How well do first-principles methods describe C4H8Cl2N8Zn (P-1)?

Volume. Calculations give 11.57 Å³/atom with r2SCAN+rVV10. Experiment gives 12.40 Å³/atom (diffraction).